First-principles data

formula; space group; method; bulk elastic modulus [GPa]; observed
AsPO5; #19; r2SCAN; 120; -
TlCu2Se2S; #36; r2SCAN; 65; -
Pd7Au3; #12; r2SCAN; 174; -
Li7Ti5O12; C2/m; r2SCAN; 127; -
CaN2 (calcium pernitride); #139; r2SCAN; 87; bulk modulus = 89 GPa (298 K, synchrotron powder XRD in a diamond-anvil cell)
fergusonite YNbO4; C2/c; r2SCAN; 150; -
WO(PO4); #15; r²SCAN+U; 80; -
Li2CrO3; #15; r²SCAN+U; 92; -
Al5C3N; #194; r2SCAN; 180; -
BaMg2RhH8; #164; r2SCAN; 50; -
LaMn3Cr4O12; Im-3; r²SCAN+U; 218; -
MgCu2-type YNi2; -; r2SCAN; 129; -
TiMoN2; #194; r2SCAN; 323; -
Tb5AsS5; #12; r2SCAN; 79; -
Pt5Al3; Pbam; PBEsol; 225; -
Al2SiTe; #115; r²SCAN+rVV10; 60; -